1. Hf2S6Zr (space group Cm, #8): r²SCAN computed band gap 1.31 eV
2. cubic double perovskite Ba2O6WZn, +3.6% biaxial strain parallel to (110), zero out-of-plane strain: PET-OMAD-S (machine-learned potential) (remark: without LO-TO splitting) highest phonon wavenumber at q = 0 (without LO–TO splitting) 748 cm^-1 [measured: unstrained Ba2O6WZn (Fm-3m): highest zone-centre phonon = 822 cm⁻¹ (powder, Raman)]
3. Al6P2AsSb3 (space group P3m1), -1.5% biaxial strain in the (11-20) plane: vdW-DF3-opt2 E_strain 4.646 meV atom⁻¹, average of the two in-plane principal stresses (tension taken as positive) -1.945 GPa
4. MgLaAl2 (space group P4/mmm): optPBE-vdW formation energy per atom -0.28 eV atom⁻¹
5. MgSe6Zn5 (space group P3m1, #156): evGW@r2SCAN computed band gap 3.15 eV
6. D019 MoRh3: OFR2 (remark: doubtful: it includes the strain energy of another functional's geometry) formation energy per atom -0.26 eV atom⁻¹
7. MoZr (space group P4/nmm, #129): PET-OMAD-S (machine-learned potential) formation energy per atom -0.03 eV atom⁻¹
8. Si2S3 (space group R-3m), on the lattice of Ge2S3: rev-vdW-DF2 (remark: without LO-TO splitting) highest phonon wavenumber at q = 0 (without LO–TO splitting) 418 cm^-1